First-principles data

When Pb₂Cs₃Cl₇ (space group I4/mmm) is calculated with r²SCAN+rVV10, the average volume per atom is 37.0 Å³ per atom. We ran DFT-r2SCAN on Am₂O₂I (space group C2/m) and found that its average volume per atom is 22.6 Å³ per atom. We ran DFT-r2SCAN on RhKF₄ (space group C2/c) and found that its average volume per atom is 14.2 Å³ per atom. We ran DFT-r2SCAN on Ca4IrZn3 (space group Pmm2) and found that its average volume per atom is 25.0 Å³ per atom. When UNaBr₆ (space group C2/c) is calculated with r²SCAN+rVV10, the average volume per atom is 33.7 Å³ per atom. When Ba3CaSn2O9 (space group P-3m1) is calculated with DFT-r2SCAN, the average volume per atom is 15.2 Å³ per atom. When TcKF₅ (space group C2/c) is calculated with DFT-r2SCAN, the average volume per atom is 18.5 Å³ per atom. When Re₂RuBa₄O₁₂ (space group R-3m) is calculated with DFT-r2SCAN, the average volume per atom is 13.7 Å³ per atom. We ran DFT-r2SCAN on RbIrP₂O₈ (space group R-3) and found that its average volume per atom is 14.4 Å³ per atom. When CaAg₂Cs₂Cl₆ (space group C2/m) is calculated with r²SCAN+rVV10, the average volume per atom is 30.4 Å³ per atom. We ran DFT-r2SCAN on Ni₅Co₂₄ (space group I-43m) and found that its average volume per atom is 10.9 Å³ per atom. When PaPd₂Ba₃O₉ (space group P-3m1) is calculated with DFT-r2SCAN, the average volume per atom is 14.5 Å³ per atom. We ran DFT-r2SCAN on Li₈Sb₂Po (space group Immm) and found that its average volume per atom is 19.7 Å³ per atom. When InCSO₃F₃ (space group P-1) is calculated with r²SCAN+rVV10, the average volume per atom is 15.5 Å³ per atom. We ran DFT-r2SCAN on AgCuY₂ (space group Fm-3m) and found that its average volume per atom is 22.4 Å³ per atom. We ran DFT-r2SCAN on Rh₃NiLa₂ (space group R-3m) and found that its average volume per atom is 18.0 Å³ per atom. We ran DFT-r2SCAN on AlNb₄Ti₄ (space group Fmmm) and found that its average volume per atom is 17.6 Å³ per atom. We ran r²SCAN+rVV10 on C₁₁H₁₅ClN₄O₂ (space group P-1) and found that its average volume per atom is 8.7 Å³ per atom. When K2CaSnSe4 (space group I-42m) is calculated with r²SCAN+rVV10, the average volume per atom is 28.7 Å³ per atom. We ran r²SCAN+rVV10 on C₁₂H₁₀CdCl₂N₆S₂ (space group P2/c) and found that its average volume per atom is 12.4 Å³ per atom. When ZnCa₂Ba (space group Immm) is calculated with DFT-r2SCAN, the average volume per atom is 38.3 Å³ per atom. When La₂Si₃O₉ (space group C2/m) is calculated with DFT-r2SCAN, the average volume per atom is 11.2 Å³ per atom. When Ga₇Sr₂Si (space group P-4m2) is calculated with DFT-r2SCAN, the average volume per atom is 20.9 Å³ per atom. We ran r²SCAN+U+rVV10 on Cs2LiCrI6 (space group P-3m1) and found that its average volume per atom is 38.3 Å³ per atom. We ran DFT-r2SCAN on ZnMgY₂ (space group P4/mmm) and found that its average volume per atom is 25.2 Å³ per atom. When Cr₂K₄O₇ (space group C2) is calculated with r²SCAN+U, the average volume per atom is 17.0 Å³ per atom. When Ga₂Ni₅Ti (space group I4/mmm) is calculated with DFT-r2SCAN, the average volume per atom is 11.7 Å³ per atom. We ran DFT-r2SCAN on BaPt2Ga (space group R-3m) and found that its average volume per atom is 23.7 Å³ per atom. We ran r²SCAN+rVV10 on HfU₂K₂Te₆ (space group C2/m) and found that its average volume per atom is 37.2 Å³ per atom. When C₂H₅CdN₃O₅S (space group P-1) is calculated with r²SCAN+rVV10, the average volume per atom is 11.0 Å³ per atom. When C2H5CdN3O5S (P-1) is measured, the volume is 11.24 Å³/atom (291 K, diffraction). When NpHgK₂S₄ (space group P2/m) is calculated with r²SCAN+rVV10, the average volume per atom is 25.6 Å³ per atom. We ran r²SCAN+rVV10 on FeC₃O₃S (space group P-1) and found that its average volume per atom is 15.9 Å³ per atom. Measurements on it find a volume of 17.12 Å³/atom (180 K, diffraction).